Crystal & Space group & System & Theory & Result & observed \\
\hline
MgSnN2 & I41/amd & - & HSE06 hybrid DFT & theoretical minimum vertical gap between the valence and conduction bands 3.22 eV; theoretical E$_g$^SOC 2.95 eV; ρ$_{calc}$ 6.43 g cm⁻³; formation energy ΔE$_{cp}$ relative to the most competing phases 104 meV atom⁻¹ & MgSnN2 (alloy, Fm-3m): band gap = 2.3 eV \\
3R-MoS2 & R3m & - & r2SCAN+D4 & E$_f$ -1.00 eV/atom & MoS2 (P63/mmc): formation enthalpy = -64.96 kcal/mol \\
rhombohedral Ge$_5$Te$_6$ & R$\bar{3}$m, rhombohedral & neutral Te monovacancy, Te-rich & r2SCAN+D4 & ΔE$_f$ 0.70 eV & - \\
monoclinic CaO$_6$V$_2$ & C2/m, monoclinic & - & r2SCAN meta-GGA & shear modulus 29 GPa; Young's modulus E 68 GPa & - \\